L12 FeNi₃ [Pm3̄m]; DFT (PBEsol); density of states within about 0.2 eV of the Fermi level 0.747 states/eV per atom; mean Fermi velocity 3.181 10⁵ m/s; spin polarisation near the Fermi level -60.09 %; shear modulus (Hill average) 108.1 GPa; Young's modulus (Hill average) 279.3 GPa; elastic constant C11 312.6 GPa [measured: C11 = 246 GPa (298 K)]
Zr3Sn3N8 [R3]; PET-OMAD-S (machine-learned potential); volume 15 Å³ per atom
indium phosphide (InP) [R3̄m]; rVV10; calculated band gap 0.3 eV [measured: InP (phase not stated): band gap = 1.41 eV (77 K, direct)]
Cs₂Fe₂As₂O₉ [P1̄]; DFT (r2SCAN); net magnetic moment 0.0 μB per atom
HfSiO4 [Pmma]; DFT (LDA); volume 22 Å³ per atom [measured: HfSiO4 (I41/amd): volume = 10.73 Å³/atom (diffraction)]
ZrSnS₂Se₂ [P3m1]; PBE+D3(BJ); calculated smallest direct gap 1.155 eV
yttrium monotelluride (YTe) [P6̄m2]; DFT (PBEsol); lowest optical phonon at the zone centre (negative if imaginary) 161.3 cm⁻¹
MnAgAl₂ [P4/mmm]; DFT (r2SCAN) (remark: doubtful: it includes the strain energy of another functional's geometry); formation energy -0.2 eV per atom
NaLaGe₂O₆ [I4̄2m]; HSE06@PBE; calculated band gap 2.8 eV
monoclinic sodium hydroxide [P2₁/m]; DFT (PBE); lattice constant a 3.436 Å; lattice constant b 3.421 Å; lattice constant c 5.977 Å; density 1.972 g/cm³; mean distance to the nearest neighbour 1.426 Å; β of the conventional cell 106.5 ° [measured: NaOH (Cmcm): density = 2.03 g/cm³]
Ti₂NiSn [Ama2], using the Mn₂NiSn cell parameters; DFT (PBE); density of states at the Fermi level 0.812 states/eV per atom
BGaAlSb3 [P3m1]; DFT (PBEsol); formation energy 0.2 eV per atom
TiWO5 [Amm2]; PET-OMAD-S (machine-learned potential); volume 13 Å³ per atom
LaOBiS₂, freestanding sheet; RPBE; electron affinity 4.3 eV
LaAlInN₃ [P3m1]; DFT (r2SCAN); volume 13 Å³ per atom
GeSi₅C₆ [P3m1]; HSE06@PBE; calculated band gap 2.6 eV